Simulation summary

Formula & Space group & Case & Functional & Remark & Result & observed \\
\hline
ZnTe (zinc telluride) & - & - & PBEsol+D3(BJ) & - & mean atomic volume 27.7 Å³ per atom & volume = 28.22 Å³/atom (diffraction) \\
zinc-blende CdTe & F-43m & +0.5% biaxial strain in the (001) plane & B3PW91 & - & calculated minimum direct band gap 1.826 eV & unstrained CdTe (F-43m): band gap = 1.44 eV \\
ordered Ta0.5Nb0.5RuSb & P-4m2, No. 115 & - & PET-OMAD-S (machine-learned potential) & - & bulk modulus B_0 178 GPa & - \\
ordered AlAs0.5P0.5 & R-3m, No. 166 & - & r2SCAN & without LO-TO splitting & highest optical phonon frequency at Γ 335 cm⁻¹ & - \\
C15 HfZn2 & Fd-3m & - & PBEsol & - & electrical resistivity at 300 K 68.9 micro-ohm cm & - \\
AlBNP & P3m1 & at 2 GPa & HSE06 & - & calculated electronic band gap 2.08 eV & - \\
ordered Cd0.5Zn0.5S & P-4m2, No. 115 & lattice parameters set to CdZnSe2 values & PBEsol0 & - & calculated electronic band gap 2.71 eV & - \\
antiperovskite Ca3NSb & - & lattice parameters set to Ca3NBi values & PBE & - & calculated electronic band gap 0.47 eV & - \\
ilmenite-type MgGeO3 & R-3 & at 4 GPa & rigid-ion Morse (force field) & - & mean atomic volume 9.7 Å³ per atom & MgGeO3 (R-3) at ambient pressure: volume = 9.67 Å³/atom (diffraction) \\
NiSi3P4 & I-42m, No. 121 & -3% (001) biaxial strain & PBEsol & - & unit cell dimension a 5.008 Å; length of lattice vector c 10.65 Å; mass density 3.317 g/cm3; mean nearest-neighbour (NN) spacing 2.171 Å; shortest bond length from Si to its first coordination sphere 2.234 Å; longest center-to-vertex distance in the Si coordination polyhedron 2.254 Å & unstrained NiSi3P4 (I-42m): a = 5.16, c = 10.35 Å (diffraction) \\
half-Heusler TiNiSn & F-43m & at 2.5 GPa & MS2 & - & harmonic mean of the directional hole effective masses 0.870 m0 & - \\
beta-sodium azide & - & -0.8% (0001) biaxial strain & PET-OMAD-S (machine-learned potential) & - & strain energy 0.173 meV atom⁻¹; average in-plane stress (tensile positive) -0.228 GPa & - \\
hcp Hf & P63/mmc & +2.25% shear strain between [1-100] and [11-20] & r2SCAN & without LO-TO splitting & highest optical phonon frequency at Γ 94 cm⁻¹ & - \\
Al (aluminium) & - & - & PBE & - & bulk modulus B_0 79 GPa & bulk modulus = 70 GPa (approximate) \\
RuMoCSi & P3m1, No. 156 & - & PBEsol & - & mean density of states in a window of roughly ±0.2 eV centred on E_F 0.976 states/eV per atom; average electron speed at the Fermi level 2.257 10⁵ m/s; G_H 77.10 GPa; Hill Young's modulus E_H 210.5 GPa; C11 347.1 GPa; C12 158.4 GPa & - \\
CaCl2 (calcium dichloride) & Fm-3m, No. 225 & - & PBE+D3(BJ) & - & ν_H 0.347; polycrystalline P-wave velocity 4.990 km/s; polycrystalline transverse sound velocity 2.417 km/s; θ_D from the mean sound velocity 278.1 K & - \\